LaHfNO2 (Pmma), at 7.5 GPa; r2SCAN; m_h* (harmonic average over directions) 0.625 m_0
A-type yttrium oxide, -1.2% uniaxial strain along [1-100]; TM; m_h* (harmonic average over directions) 0.905 m_0
BaSb3 (P2_1/c), at 2 GPa; evGW@r2SCAN; calculated band gap 0.73 eV
Ir3Cd7 (Im-3m); CHGNet 0.3.0 (machine-learned potential); volume 20.9 Å³/atom
KHgBr3 (Pm-3m); HSE06; VRH Poisson's ratio 0.353; longitudinal sound speed in the polycrystalline material 2.901 km s⁻¹; transverse elastic wave velocity in the polycrystal 1.383 km s⁻¹; θ_D^el 142.3 K
Mg6SnAl (P4/mmm), +1% biaxial strain in the (100) plane; r2SCAN; calculated band gap 0.00 eV
simple cubic arsenic; LDA; volume 19.2 Å³/atom; vs measured: As (R-3m): volume 21.52 Å³/atom (299 K, diffraction)
cesium silver bismuth chloride double perovskite (Fm-3m), -2.25% biaxial strain in the (001) plane; vdW-DF-C09; total energy per atom referenced to zero strain 7.060 meV per atom; mean in-plane normal stress in the tension-positive convention -1.758 GPa
carbon disulfide (CS2) (Pnma), at 2 GPa; vdW-DF3-opt2; lowest zone-center optical phonon frequency (negative if imaginary) 36.99 1/cm
Fe2Pt2PdMn2Ni (C2/m); PET-OMat-S (machine-learned potential); ΔE_f -0.16 eV atom⁻¹
Ti5WIr4 (P4/mmm); PBEsol; ΔE_f -0.69 eV atom⁻¹
Ru6Al5Sn (Cmmm); mBEEF (remark: doubtful: it includes the strain energy of another functional's geometry); ΔE_f -0.71 eV atom⁻¹